First-principles data

crystal  space group  system  method  remark  result  expt.
SrHfZr2N4  R3m  neutral vacant Hf site, pure-element reservoirs, 32-atom supercell  r²SCAN+SOC  doubtful: it includes the strain energy of another functional's geometry  formation energy E_f 4.81 eV  -
Y3Au7Ga4  P-1  neutral vacant Y site (site 2 of 2), pure-element reservoirs, 28-atom supercell  r²SCAN+SOC  doubtful: it includes the strain energy of another functional's geometry  formation energy E_f 3.58 eV  -
Ba2PN3  P-1  -  LDA  -  CBM effective mass 0.59 m_e  -
Cu2GeS2Se (010) surface  Imm2  5.6 Å thick film  GAM  -  computed band-gap energy 0.45 eV  -
Al5P2As2Sb  R3m  substitutional Si on the P site (site 1 of 2), site fraction 1/8  HSE06  doubtful  computed largest gap near E_F 0.928 eV; net spin magnetisation per cell 0.000 μB; highest spin moment of any atom 0.000 μB  -
VO2  I4/m  (100) surface, 10.0 Å film  PBEsol  -  surface energy γ 0.51 J/m2  -
Co2Ge3 (010) surface  C2/c  4.9 Å thick film  r²SCAN  -  average DOS within approximately ±0.2 eV of the Fermi level 0.512 states/eV per atom  -
CsRbPb2Br6  P4/mmm  -  r²SCAN  -  directional harmonic mean hole mass ⟨1/m_h*⟩⁻¹ 0.174 m_e; energy relative to the composition-weighted average of CsPbBr3 and RbPbBr3 in their Pm-3m forms -0.037 meV per atom  -
Ti10FeSb5  C2  neutral Sb vacancy (next to 2 Fe and 8 Ti), 32-atom cell, from the pure elements  r²SCAN  doubtful  formation energy E_f 3.74 eV  -
La2SnO (100) surface  P4/nmm  9.4 Å thick film  HSE06  -  vacuum work function 2.61 eV  -
GdPdAl  P-62m  (10-10) surface, 12.4 Å film  PBEsol+DMFT  -  largest persistent d-electron local moment in the paramagnet 0.009 μB; largest instantaneous d-electron local moment 0.763 μB; quasiparticle mass renormalization 1.002  -
titanium monoaluminide (0001) surface  R-3m  9.1 Å thick film  v2-sregTM  -  vacuum work function 4.42 eV  -
Fe3Pt2Pd (001) surface  P2/m  6.5 Å thick film  PBEsol+SOC  -  computed band-gap energy 0.00 eV  -
Sn2Ni4SeS5  Cm  -  rev-vdW-DF2  doubtful: it includes the strain energy of another functional's geometry  E_form -0.45 eV atom⁻¹  -
Zr4AlC2Sb  P-6m2  (11-20) surface, 8.3 Å film  HSE06  -  average DOS within approximately ±0.2 eV of the Fermi level 0.375 states/eV per atom  -
ordered PbS0.5Se0.5  Pmmm  substitutional Br on the S site (site 1 of 2), site fraction 1/6  HSE06  doubtful: the cells may differ in a second way, such as a distortion that only some of them made, so their differences needn't come from the stated change  computed largest gap near E_F 0.594 eV  undoped PbS0.5Se0.5 (alloy, Fm-3m): band gap 0.33 eV (300 K)
HfIrCuAl  F-43m  (110) surface, 4.4 Å film  r²SCAN  -  surface energy γ 1.81 J/m2  -
Rb4PtAs2  R-3m  P substituting for As, 1 in 8  r²SCAN  -  average DOS within approximately ±0.4 eV of the Fermi level 0.697 states/eV per atom  -
monoclinic Pt3Si  -  -  r²SCAN+SOC  doubtful: it includes the strain energy of another functional's geometry  E_form -0.49 eV atom⁻¹  Pt3Si (phase not stated): formation enthalpy -211 kJ/mol (298 K)
Sc3Pd2NiSn3  P-62m  neutral Sn-on-Pd antisite, 27-atom cell, from the pure elements  r²SCAN+SOC  doubtful: it includes the strain energy of another functional's geometry  formation energy E_f 2.29 eV  -
MgZn6Ga2  Immm  -  BEEF-vdW  -  average DOS within approximately ±0.2 eV of the Fermi level 0.318 states/eV per atom  -
TiV5W6 (001) surface  Immm  19.5 Å thick film  PET-OMAD-S (machine-learned potential)  -  surface energy γ 3.11 J/m2  -
TiMnPtAl  F-43m  (110) surface, 4.2 Å film  r²SCAN+rVV10  doubtful  highest spin moment of any atom 3.764 μB  -
YScSe2  P-3m1  -  PBEsol  -  bulk modulus K 87 GPa  -
Fe5O8  C2/m  (110) surface, 9.5 Å film  r²SCAN  -  magnetic moment per atom 1.54 μ_B/atom  -
Nb3MoAl2C2 (11-20) surface  P3m1  6.1 Å thick film  HSE06  -  computed band-gap energy 0.00 eV  -
InTeS (100) surface  Cmcm  7.8 Å thick film  PBEsol  -  surface energy γ 0.58 J/m2  -
Sc4ZnS2  P21/m  N substituting for S, 1 in 8  r²SCAN+D3(BJ)-ATM  -  average DOS within approximately ±0.4 eV of the Fermi level 0.577 states/eV per atom  -
Ba2RuO2Se2  C2/m  -  HSE06  -  computed largest gap near E_F 1.634 eV; computed energy gap between occupied and unoccupied states 1.634 eV; highest spin moment of any atom 1.297 μB  -
Y2ScAlO6  P21/c  -  mBJ  -  computed largest gap near E_F 5.738 eV; computed energy gap between occupied and unoccupied states 5.738 eV  -
W3MoGe2Si6  C2/m  As substituting for Si (next to 3 Mo, 5 Si and 2 W), 1 in 18  HSE06  doubtful: it includes the strain energy of another functional's geometry  energy of substitution 1.11 eV  -
Heusler MnCo2Si  Fm-3m  substitutional Ge on the Co site, site fraction 1/16  r²SCAN  -  average DOS within approximately ±0.4 eV of the Fermi level 0.290 states/eV per atom; degree of spin polarisation around E_F 68.07 %; net spin magnetisation per cell 41 μB; highest spin moment of any atom 3.251 μB  -